Computed values

According to DFT-PBEsol, cubic nickel silicide Ni<sub>3</sub>Si (#221) (remark: without LO-TO splitting) has a highest-frequency Γ mode without LO–TO splitting of 337 1/cm.
At the rSCAN level, tetragonal intermetallic TaTiRu<sub>2</sub> (#123) (remark: doubtful) shows a N(E) within ~0.2 eV of E<sub>F</sub> of 0.813 states/eV per atom.
At the DFT-PBEsol level, trigonal SnGe<sub>6</sub>C (#156) (uniaxial [0001] strain of +1%) shows a N(E) within ~0.2 eV of E<sub>F</sub> of 0.066 states/eV per atom, an E(ε) − E(0) of 1.125 meV atom⁻¹ and a longitudinal stress in uniaxial tension (+) or compression (−) of 1.697 GPa.
According to PET-OMAD-S (machine-learned potential), hexagonal indium gallium aluminum sulfide In<sub>2</sub>GaAlS<sub>6</sub> (#187) (under an applied pressure of 1 GPa) has a frequency of the lowest Γ-point optical mode (negative values denote imaginary frequencies) of -130.7 1/cm.
At the PET-OMAD-S (machine-learned potential) level, tetragonal Ta<sub>2</sub>SiC (#123) shows a G<sub>VRH</sub> of 89.97 GPa, a Young's modulus (Voigt–Reuss–Hill average) of 237.5 GPa, a C11 of 342.1 GPa, a C12 of 221.6 GPa, a C13 of 96.23 GPa and a C33 of 468.4 GPa.
According to PBE+D3(BJ), orthorhombic W<sub>2</sub>Se<sub>3</sub>Te (#44) ((010)-plane biaxial strain: -1.5%) (remark: doubtful) has a harmonic mean of the directional hole effective masses of 0.722 m0.
According to MACE-MPA-0 (machine-learned potential), Zr3N2O3 (Cmc21) has a formation energy of -2.63 eV atom⁻¹.
At the RPBE level, tetragonal intermetallic Fe<sub>2</sub>CoPd (#99) (at the lattice parameters of Fe<sub>2</sub>CoNi) shows a total magnetic moment per atom of 1.88 Bohr magnetons per atom.
At the PET-MAD-S 1.6 (machine-learned potential) level, trigonal Ga<sub>2</sub>BAs<sub>3</sub> (#156) ((10-10)-plane biaxial strain: +3.6%) shows a cell volume per atom of 20.7 Å^3/atom.
According to DFT-HSE06, akimotoite (MgSiO<sub>3</sub>) ((0001)-plane biaxial strain: -3%) has a computed band-gap energy of 8.17 eV. When unstrained MgSiO3 (enstatite, Pbca) is measured, the band gap is 8.8 eV (300 K, normal-incidence specular reflectance).
According to PET-OMat-S (machine-learned potential), A15 V3Ga (Pm-3n) (+0.75% uniaxial strain along [001]) has an E(ε) − E(0) of 0.000 meV atom⁻¹ and a longitudinal stress in uniaxial tension (+) or compression (−) of -0.081 GPa.
According to MACE-MPA-0 (machine-learned potential), orthorhombic intermetallic TiCoPtAl (#47) ((001)-plane biaxial strain: -2.4%) has an E(ε) − E(0) of 13.93 meV atom⁻¹ and a mean in-plane normal stress in the tension-positive convention of -7.081 GPa.
At the GLLB-SC level, Hf3Si3N8 (R-3m) shows an electron effective mass m* of 0.58 m0.
According to DFT (LDA), cubic intermetallic TiRu (#221) (at the lattice parameters of TiCo) has a N(E) within ~0.2 eV of E<sub>F</sub> of 0.259 states/eV per atom and an average Fermi velocity of 7.849 10⁵ m/s.
According to DFT-PBEsol, monoclinic SnPbGa<sub>2</sub>P<sub>2</sub>As<sub>2</sub> (#8) has a density of 6.563 g/cm3, a mean nearest-neighbour (NN) spacing of 2.543 Å, a cell length a of 7.139 Å, a b-axis lattice constant of 3.703 Å, a c-axis lattice parameter of 25.93 Å and an angle β between the conventional lattice vectors a and c of 91.03 deg.
According to PET-OMat-S+D3(BJ) (machine-learned potential), trigonal Ga<sub>4</sub>Te<sub>2</sub>SeS (#156) has a formation energy of -0.43 eV atom⁻¹.
According to DFT-PBEsol, trigonal intermetallic Ni<sub>2</sub>GaAl<sub>2</sub> (#156) has a cell length a of 3.997 Å, a c-axis lattice parameter of 4.856 Å, a density of 5.959 g/cm3 and a mean nearest-neighbour (NN) spacing of 2.413 Å.
According to DFT-PBE, orthorhombic Cd<sub>3</sub>AsBi (#67) has a N(E) within ~0.2 eV of E<sub>F</sub> of 0.349 states/eV per atom.
According to DFT-PBE, monoclinic SnGe<sub>2</sub>Si<sub>3</sub>N<sub>8</sub> (#5) ((001)-plane biaxial strain: -2.4%) has an E(ε) − E(0) of 18.12 meV atom⁻¹ and a mean in-plane normal stress in the tension-positive convention of -10.41 GPa.
At the PBE+D3(BJ) level, Ca2Cl3Br (P3m1) (remark: without LO-TO splitting) shows a highest-frequency Γ mode without LO–TO splitting of 281 1/cm.
According to DFT-PBEsol, Pb3HfZr2O9 (P3m1) has a static k value of 48.9.
At the DFT-PBE level, a freestanding sheet of PtSSe (in-plane ε<sub>xx</sub> = ε<sub>yy</sub> = +2%) shows an EA of 4.54 eV.
At the DFT-PBE level, tetragonal sodium titanium niobium oxide NaTiNb<sub>2</sub>O<sub>6</sub> (#123) shows a total magnetic moment per atom of 0.22 Bohr magnetons per atom.
According to DFT-PBEsol, cubic strontium hafnium zirconium oxide Sr<sub>2</sub>HfZrO<sub>6</sub> (#225) has a computed minimum direct band gap of 3.423 eV.
According to DFT-PBEsol, L10 FePt (P4/mmm) (+0.5% biaxial strain in the (001) plane) has a total magnetic moment per atom of 1.61 Bohr magnetons per atom. Experimentally, unstrained FePt (P4/mmm) has a net moment of 1.7 μB/atom.
At the r2SCAN+D3(BJ) level, Sb4SeTe5 (P1) (+1% biaxial strain in the (010) plane) shows a cell volume per atom of 32.2 Å^3/atom.
According to MACE-MPA-0 (machine-learned potential), orthorhombic In<sub>2</sub>SeS (#31) ((001)-plane biaxial strain: -1.6%) has a cell volume per atom of 26.3 Å^3/atom.
According to DFT-PBEsol, monoclinic Ag<sub>5</sub>Cl<sub>4</sub>Br (#12) (remark: doubtful) has a harmonic mean of the directional hole effective masses of 0.609 m0.
According to DFT-PBE, trigonal titanium yttrium aluminum oxide TiYAl<sub>2</sub>O<sub>6</sub> (#164) (+2.25% [1-100]/[0001] shear strain) has a mean nearest-neighbour (NN) spacing of 1.933 Å, a min. Al–1NN distance of 1.857 Å and a first-shell Al bond distance (max.) of 1.913 Å.
According to HSE06@PBE, Ba3B2As4 (P212121) (at 6 GPa) has a computed minimum direct band gap of 1.216 eV.
According to DFT-PBEsol, tetragonal Ti<sub>2</sub>CO<sub>2</sub> (#119) (uniaxial [100] strain of +3%) has a frequency of the lowest Γ-point optical mode (negative values denote imaginary frequencies) of 156.0 1/cm.
According to PET-MAD-S 1.6 (machine-learned potential), cubic lead fluoride PbF<sub>2</sub> (#225) (initially fluorite-type) has a formation energy of -2.60 eV atom⁻¹. In experiments on it, the formation enthalpy is -675.99 kJ/mol, or -2.3354 eV/atom (β, 298.15 K).